formula & space group & system & theory & remark & computed lowest direct bandgap [eV] & observed \\
\hline
MoWS3Se & Cm, monoclinic & - & PBE0@PBE & - & 2.740 & - \\
AlGaInN3 & P3m1, trigonal & - & LDA & - & 0.744 & - \\
GaN(10-10) & - & 11.2 Å slab & HSE06@PBE & - & 2.624 & bulk GaN (hexagonal, P63mc): band gap = 3.44 eV (298 K) \\
BeSiP2(11-20) & R3m, rhombohedral & 7.2 Å slab & PBE+D3 & - & 0.934 & - \\
IrBr3 & C2/m, monoclinic & - & HSE06@PBE & - & 2.798 & - \\
1T-HfS2 & - & - & LDA & - & 1.562 & - \\
YbNaS2(11-20) & R-3m, rhombohedral & 7.7 Å slab & HSE06 & 4f levels left out & 3.589 & - \\
AlBN2 & Cm, monoclinic & - & HSE06@PBE & - & 4.158 & - \\
SnCs2I6 double perovskite(111) & - & 7.0 Å slab & HSE06@PBE & - & 1.460 & - \\
Zn2CaP2(11-20) & P-3m1, trigonal & 8.0 Å slab & HSE06 & - & 2.041 & - \\
theta-Al2O3(001) & C2/m, monoclinic & 16.5 Å slab & HSE06@PBE & - & 4.591 & bulk Al2O3 (α, R-3c): band gap = 8.8 eV (direct) \\
Al2NP & R3m & (11-20) surface, 8.6 Å film & HSE06 & - & 1.788 & - \\
ordered Bi2S0.5Se2.5 & C2/m, monoclinic & ultrathin sheet, 2-layer stack & HSE06@PBE & - & 0.886 & - \\
ordered Na0.5Li2.5P(11-20) & P3m1, trigonal & 4.3 Å slab & PBEsol & - & 0.642 & - \\
ordered SiAs0.5P0.5 & Cm, monoclinic & ultrathin sheet, 2-layer stack & HSE06@PBE & - & 1.767 & - \\
BN & P-6m2 & - & HSE06 & - & 5.777 & BN (hexagonal layered, P63/mmc): smallest direct gap = 6.36 eV (film, 300 K, photocurrent excitation spectroscopy) \\
ordered Si0.5Ge0.5(010) & Cm, monoclinic & d_slab = 7.9 Å, hydrogen termination & BLYP & - & 1.327 & - \\
rock-salt YN(001) & Fm-3m, cubic & 12.1 Å slab & PBEsol & doubtful: the gap is so narrow that the bands may be crossed or inverted & 0.098 & bulk YN (Fm-3m): smallest direct gap = 1.45 eV (powder, optical absorption edge) \\
HfSSe & P3m1 & - & HSE06 & - & 2.388 & - \\
SnS2(110) & I-42d, tetragonal & 10.9 Å slab & HSE06@PBE & - & 2.552 & bulk SnS2 (CdI2 type (C6), P-3m1): smallest direct gap = 2.88 eV (direct transition, optical absorption) \\
ZnAs(001) & Pbca, orthorhombic & 11.5 Å slab & PBE & - & 0.781 & - \\
ordered InP0.4As0.6(11-20) & R3m, rhombohedral & 4.2 Å slab & PBEsol & - & 1.662 & InP0.4As0.6 (alloy, F-43m): band gap = 0.79 eV (film, 77 K, photoluminescence) \\
ordered Ge0.5Si0.5O2(001) & P-421m, tetragonal & 5.6 Å slab & LDA & - & 3.006 & - \\
Si & C2/m, monoclinic & - & PBE & - & 0.535 & Si (phase not stated): smallest direct gap = 3.4 eV (4.2 K, at the Γ point) \\